Q: What does r²SCAN+D3 give for Rb2LaBrF4 (space group P4/mmm)?
A: The computed band-gap energy is 5.09 eV.

Task: estimate the DFT-HSE06 result for Sc2CBr2 (space group R-3m).
Answer: computed band-gap energy 1.37 eV

Q: What does DFT-r2SCAN give for K3CaH5 (space group P4/mbm)?
A: The computed band-gap energy is 3.62 eV.

Task: estimate the DFT-r2SCAN result for Ba₃ErO₆Rh (space group R3̄c) (remark: 4f levels left out).
Answer: computed band-gap energy 2.54 eV

Task: estimate the DFT-r2SCAN result for BaLiPd (space group P4/nmm).
Answer: computed band-gap energy 0.00 eV

Q: What does DFT-HSE06 give for AlF₆Sc (space group R3̄)?
A: The computed band-gap energy is 9.48 eV.

Q: What does r²SCAN+rVV10 give for half-Heusler niobium iron antimonide?
A: The computed band-gap energy is 0.75 eV.
Experiment gives it a band gap of 0.51 eV (at an unstated temperature, from high-temperature transport measurements).

Q: What does r²SCAN+rVV10 give for MgI2 (space group P42/nmc)?
A: The computed band-gap energy is 3.89 eV.

Q: What does DFT-r2SCAN give for CdCu₄Ho (space group F4̄3m) (remark: 4f levels left out)?
A: The computed band-gap energy is 0.00 eV.

Q: What does DFT-PBE give for nickeline (nickel arsenide) (space group P6₃/mmc)?
A: The computed band-gap energy is 0.00 eV.
As measured, it has a band gap of 0 eV (niccolite, metallic, no gap).

Q: What does DFT-r2SCAN give for Sb₂Se₆Sn₃ (space group Pnma)?
A: The computed band-gap energy is 0.78 eV.

Q: What does DFT-r2SCAN give for Lu2Zr3Pt3 (space group Cmcm)?
A: The computed band-gap energy is 0.00 eV.

Q: What does DFT-HSE06 give for RhBO3 (space group R-3c)?
A: The computed band-gap energy is 3.17 eV.

Q: What does DFT-HSE06 give for Dy2GeI2 (space group R-3m) (remark: 4f levels left out)?
A: The computed band-gap energy is 0.44 eV.

Task: estimate the DFT-HSE06 result for Tl2SnCl6 (space group Fm-3m).
Answer: computed band-gap energy 3.47 eV

Q: What does DFT-HSE06 give for AgS₂Tm (space group I4₁md) (remark: 4f levels left out)?
A: The computed band-gap energy is 1.86 eV.

Task: estimate the DFT-HSE06 result for ZnSO4 (space group I-4).
Answer: computed band-gap energy 6.69 eV

Task: estimate the DFT-r2SCAN result for lanthanum indate (LaInO₃) (space group Imma).
Answer: computed band-gap energy 3.38 eV

Q: What does GW (G0W0@r²SCAN) give for tetragonal thallium indium diselenide (space group I4/mcm) (start: r²SCAN)?
A: The computed band-gap energy is 1.55 eV.
As measured, it has a band gap of 1.2 eV (indirect).

Task: estimate the r²SCAN+rVV10 result for Br₄CdClCs₃ (space group I4/mcm).
Answer: computed band-gap energy 3.86 eV

Q: What does DFT-HSE06 give for thallium magnesium chloride (TlMgCl₃) (space group R3̄)?
A: The computed band-gap energy is 4.61 eV.

Task: estimate the r²SCAN+rVV10 result for AsKRa (space group F4̄3m).
Answer: computed band-gap energy 0.81 eV

Q: What does G0W0 with spin-orbit coupling give for lead sulfite (PbSO₃) (space group P2₁/m)?
A: The computed band-gap energy is 4.65 eV.

Q: What does DFT-HSE06 give for PScSe (space group Pnma)?
A: The computed band-gap energy is 0.00 eV.